First-principles data

1. TiNbRu4IrAl3 (Amm2): r²SCAN density of states within about 0.2 eV of the Fermi level 0.333 states/eV per atom
2. RbCu4S3 (P4/mmm), +3.6% shear strain between [110] and [001]: PBE+D3 density of states within about 0.2 eV of the Fermi level 0.473 states/eV per atom, energy relative to the unstrained cell 1.692 meV/atom, shear stress 0.849 GPa
3. Ag3Cu3Sn2 (#6), +2% uniaxial strain along [001]: PBE+D3(BJ) density of states within about 0.2 eV of the Fermi level 0.259 states/eV per atom
4. Ni2O4PdPt (#12), +2.4% biaxial strain in the (100) plane, other dimensions held: PBE density of states within about 0.2 eV of the Fermi level 0.685 states/eV per atom
5. hafnium(IV) selenide (#194): PBEsol (remark: doubtful) density of states within about 0.2 eV of the Fermi level 0.179 states/eV per atom
6. hcp elemental magnesium: LDA density of states within about 0.2 eV of the Fermi level 0.368 states/eV per atom, energy relative to the R-3m structure -3.58 meV/atom, shear modulus (Hill average) 23.35 GPa, Young's modulus (Hill average) 59.20 GPa, Poisson's ratio (Hill average) 0.268, longitudinal speed of sound in a polycrystal 6.266 km/s [expt.: shear modulus = 17.4 GPa (300 K), Young's modulus = 44.7 GPa (hexagonal, 298 K), Poisson's ratio = 0.291, longitudinal speed of sound = 5823 m/s (293 K)]
7. NiPtTe2 (#160), -1.6% biaxial strain in the (0001) plane: AM05 density of states within about 0.2 eV of the Fermi level 0.489 states/eV per atom, mean Fermi velocity 7.131 10⁵ m/s
8. body-centered cubic titanium: PBE density of states within about 0.2 eV of the Fermi level 2.163 states/eV per atom, mean Fermi velocity 3.079 10⁵ m/s, Drude plasma energy (mean over directions) 6.163 eV, resistivity times mean free path, ρλ (mean over directions) 4.567 10⁻¹⁶ Ω m² [expt.: Ti (P63/mmc): plasma energy = 2.52 eV (Drude fit by eye to infrared optical constants)]